Calculated properties

Na2CdBr2Cl2 (space group Cmmm) was studied in vdW-DF-C09, where its mean electron effective mass equals 0.35 m_e.

The (010) surface of Ga2SSeTe (space group Cm) (7.8 Å film) was studied in MS1, where its theoretical smallest direct gap equals 2.189 eV.

Within DFT-PBEsol, Sc2SbAsO8 (space group P-1) is found to have a hole mass (harmonic mean over directions) of 1.970 m_e, a median energy of the optical transitions of 7.924 eV and an energy of mixing from ScSbO4 and ScAsO4 in the P21/c structure of 7.123 meV/atom.

ordered Ca$_3$Ga$_{0.5}$Al$_{0.5}$ (space group No. 139) was studied in MACE-MPA-0 (machine-learned potential), where its elastic constant C44 equals 20.00 GPa, its Poisson's ratio (Hill average) equals 0.209, its longitudinal speed of sound in a polycrystal equals 4.496 km/s, its transverse speed of sound in a polycrystal equals 2.726 km/s and its elastic Debye temperature equals 278.4 K.

Within hybrid DFT (HSE06), ordered Ba$_{0.5}$Sr$_{0.5}$TiO$_3$ (space group No. 160) is found to have a theoretical band gap of 3.84 eV. When Ba0.5Sr0.5TiO3 (alloy, Pm-3m) is measured, the optical gap is 3.2 eV (film, spin-coated at 8000 rpm on Si, annealed at 850 C, Tauc plot from reflectance).

Within r2SCAN+SOC, a (11$\bar{2}$0)-oriented surface of ordered InTe$_{0.4}$Se$_{0.2}$S$_{0.4}$ (space group No. 166) (8.3 Å film) is found to have a work function of 4.36 eV.

A (010)-oriented surface of ordered YSc$_{0.5}$Al$_{0.5}$N$_2$ (space group No. 12) (8.1 Å film) was studied in DFT (r2SCAN) (remark: doubtful: it includes the strain energy of another functional's geometry), where its surface energy equals 2.28 J/m2.

LaPtAlSi$_2$ (space group No. 107) was studied in DFT (LDA) (remark: doubtful: it includes the strain energy of another functional's geometry), where its formation energy equals -0.86 eV/atom.

Within AM05, a V$_\text{Ge}$[0] center (5-fold site) in Ca$_2$Pt$_4$CuGe$_3$ (space group No. 115) (30-atom cell) is found to have a density of states within about 0.4 eV of the Fermi level of 0.481 states/eV per atom.

A Pt$_\text{Ge}$ center in Hf$_3$Ge$_2$ (space group No. 127) (1 in 12) was studied in DFT (r2SCAN), where its substitution energy equals 0.04 eV.

Within DFT (r2SCAN), a (100)-oriented surface of BaMg$_2$AgZn (space group No. 107) (6.8 Å film) is found to have a mean distance to the nearest neighbour of 2.899 Å, a distance between the film's outermost nuclei of 4.450 Å and a shortest distance between two atoms of 2.671 Å.

An Au$_\text{Nb}$[0] center (site 3 of 6) in Nb$_{13}$Au$_3$ (space group No. 47) (32-atom cell, Nb-rich) was studied in DFT (r2SCAN), where its formation energy equals 0.79 eV.

Within hybrid DFT (HSE06), a V$_\text{Au}$[0] center in La$_2$AuSb$_4$ (space group No. 115) (28-atom cell) is found to have a density of states within about 0.4 eV of the Fermi level of 0.337 states/eV per atom.

A neutral Ga-on-Au antisite (site 2 of 3) in La2Au4Ga3Sb (space group P-4m2) (30-atom cell) was studied in BEEF-vdW, where its density of states within about 0.4 eV of the Fermi level equals 0.472 states/eV per atom.

Se substituting for O (site 4 of 4) in SrAl4O7 (space group C2/c) (1 in 14) was studied in hybrid DFT (HSE06), where its lattice constant a equals 13.45 Å, its lattice constant b equals 9.125 Å, its lattice constant c equals 5.642 Å, its mean distance from the doped site to its 3 nearest neighbours equals 2.370 Å and its change in volume per atom equals 5.125 %.

V$_5$Al (space group No. 65) was studied in MACE-MPA-0 (machine-learned potential) (remark: without LO-TO splitting), where its highest zone-center phonon frequency equals 349 cm-1.

Within RS-DDH, GaSe (space group P-6m2) is found to have a theoretical widest gap near the Fermi level of 1.832 eV and a theoretical gap between filled and empty levels of 1.832 eV. Experiment gives it a band gap of 1.99 eV (micro-photoluminescence peak at room temperature).

Within r2SCAN+SOC, an As-on-Si substitution in Y4SiPTe2 (space group P2/m) (1 of 4 replaced) is found to have a density of states within about 0.4 eV of the Fermi level of 0.301 states/eV per atom.

Mg3RuPd2Ge3 (space group P-62m) was studied in PET-OMat-S (machine-learned potential), where its formation energy equals -0.47 eV/atom.

A Zn$_\text{Al}$ center (next to 8 Al, 1 Mo, 1 Ti and 2 W) in TiWMoAl$_9$ (space group No. 42) (1 in 27) was studied in GAM (remark: doubtful: it includes the strain energy of another functional's geometry), where its substitution energy equals 0.07 eV.

Within DFT-PBEsol, Tl$_3$AsSeS$_2$ (space group No. 8) is found to have a hole mass (harmonic mean over directions) of 0.614 m_e, a shear modulus (Hill average) of 9.58 GPa, a Young's modulus (Hill average) of 25.43 GPa, a highest zone-centre vibration of the computed cell of 345.2 cm⁻¹, a Poisson's ratio (Hill average) of 0.328 and a longitudinal speed of sound in a polycrystal of 2.240 km/s.

LaPd$_3$In$_2$ (space group No. 194) was studied in PET-OMAD-S (machine-learned potential), where its shear modulus (Hill average) equals 25.26 GPa, its Young's modulus (Hill average) equals 69.78 GPa, its elastic constant C11 equals 146.4 GPa, its elastic constant C12 equals 102.4 GPa, its elastic constant C13 equals 73.47 GPa and its elastic constant C33 equals 112.2 GPa.

A (010)-oriented surface of La$_2$MnNiO$_6$ (space group No. 14) (10.8 Å film) was studied in BEEF-vdW, where its electron affinity equals 4.83 eV.

Within DFT (r2SCAN), a Si$_\text{As}$ center in ScZr$_2$As (space group No. 63) (1 in 6) is found to have a density of states within about 0.4 eV of the Fermi level of 0.820 states/eV per atom.